Computed values

Sn4Ni3 (space group #12); SevenNet-l3i5 (machine-learned potential); volume: 18 Å³/atom; vs measured: volume 17.86 Å³/atom (diffraction)
ZnMg4SeTe4 (space group #8), under biaxial strain of +2.25% in the (001) plane; SevenNet-l3i5+D3(BJ) (machine-learned potential); volume: 31 Å³/atom
cubic perovskite CuLaO3, at a pressure of 4 GPa; DFT-LDA; volume: 11 Å³/atom; vs measured: CuLaO3 (P4/mmm) at ambient pressure: volume 11.59 Å³/atom (diffraction)
rhombohedral graphite (carbon) (space group #166); SCAN+rVV10; volume: 9 Å³/atom; vs measured: volume 8.74 Å³/atom (diffraction)